r2SCAN gives ScGa$_{3}$Al$_{2}$ [P$\bar{3}$m1, trigonal] a mass density of 4.973 g/cm^3, a nearest-neighbor distance averaged over all atoms of 2.702 angstrom, a unit-cell edge length a of 4.471 angstrom, a cell parameter along the c axis of 5.941 angstrom and a mean Sc-site bond distance (CN = 14) of 3.027 angstrom.
r2SCAN gives BeCu$_{2}$GeSe$_{4}$ [I$\bar{4}$2m, tetragonal] a mass density of 5.363 g/cm^3, a nearest-neighbor distance averaged over all atoms of 2.319 angstrom, a unit-cell edge length a of 5.382 angstrom, a cell parameter along the c axis of 11.22 angstrom and an average nearest-neighbor distance around Se (CN = 4) of 2.365 angstrom.
r2SCAN predicts that Pb4MgSe5 [R-3m] has a mass density of 7.488 g/cm^3, a nearest-neighbor distance averaged over all atoms of 2.999 angstrom, a unit-cell edge length a of 4.260 angstrom, a cell parameter along the c axis of 52.83 angstrom and a mean Pb-site bond distance (CN = 6) of 3.073 angstrom.
r2SCAN gives Ag$_{2}$HgZrTe$_{4}$ [I$\bar{4}$2m, tetragonal] a mass density of 6.212 g/cm^3, a nearest-neighbor distance averaged over all atoms of 2.788 angstrom, a unit-cell edge length a of 6.492 angstrom, a cell parameter along the c axis of 12.91 angstrom and a mean Zr-site bond distance (CN = 4) of 2.770 angstrom.
r2SCAN+D3(BJ) gives InGaTe$_{3}$ [Cmc2$_{1}$, orthorhombic] a mass density of 5.848 g/cm^3, a nearest-neighbor distance averaged over all atoms of 2.674 angstrom, a unit-cell edge length a of 4.230 angstrom, a cell parameter along the b axis of 21.88 angstrom, a cell parameter along the c axis of 6.963 angstrom and an average nearest-neighbor distance for tellurium atoms of 2.631 angstrom.
r2SCAN predicts that Ga$_{2}$AlN$_{2}$As [Imm2, orthorhombic] has a mass density of 5.233 g/cm^3, a nearest-neighbor distance averaged over all atoms of 2.006 angstrom, a unit-cell edge length a of 3.439 angstrom, a cell parameter along the b axis of 10.27 angstrom, a cell parameter along the c axis of 4.843 angstrom and a mean N-site bond distance (CN = 4) of 1.990 angstrom.
r2SCAN gives TaRuC [P$\bar{6}$2m, hexagonal] a mass density of 13.89 g/cm^3, a nearest-neighbor distance averaged over all atoms of 2.329 angstrom, a unit-cell edge length a of 6.063 angstrom, a cell parameter along the c axis of 3.312 angstrom and a mean Ta-site bond distance (CN = 11) of 2.604 angstrom.
r2SCAN predicts that KBTiO4 [I-4] has a mass density of 2.603 g/cm^3, a nearest-neighbor distance averaged over all atoms of 1.710 angstrom, a unit-cell edge length a of 5.255 angstrom, a cell parameter along the c axis of 7.473 angstrom and a mean K-site bond distance (CN = 4) of 2.816 angstrom.
r2SCAN gives ZrAu$_{3}$ [P6$_{3}$/mmc, hexagonal] a mass density of 15.29 g/cm^3, a nearest-neighbor distance averaged over all atoms of 2.920 angstrom, a unit-cell edge length a of 6.042 angstrom, a cell parameter along the c axis of 4.685 angstrom and a mean Au-site bond distance (CN = 12) of 2.971 angstrom.
r2SCAN gives Al$_{3}$SbTe$_{2}$ [Immm, orthorhombic] a mass density of 5.203 g/cm^3, a nearest-neighbor distance averaged over all atoms of 2.861 angstrom, a unit-cell edge length a of 4.117 angstrom, a cell parameter along the b axis of 5.772 angstrom, a cell parameter along the c axis of 12.30 angstrom and a mean Al-site bond distance (CN = 6) of 2.900 angstrom.
PBEsol gives LaIrGe$_{3}$ [I4mm, tetragonal] a mass density of 9.321 g/cm^3, a nearest-neighbor distance averaged over all atoms of 2.580 angstrom, a unit-cell edge length a of 4.414 angstrom, a cell parameter along the c axis of 10.04 angstrom and an average Ge-site bond length (first coordination sphere) of 2.605 angstrom. Measurements on it find a = 4.434 Å (single crystal, 300 K, single-crystal X-ray diffraction).
PBEsol gives Li$_{5}$InF$_{8}$ [I$\bar{4}$m2, tetragonal] a mass density of 3.759 g/cm^3, a nearest-neighbor distance averaged over all atoms of 1.941 angstrom, a unit-cell edge length a of 6.459 angstrom, a cell parameter along the c axis of 6.385 angstrom and an average Li-site bond length (first coordination sphere) of 2.345 angstrom.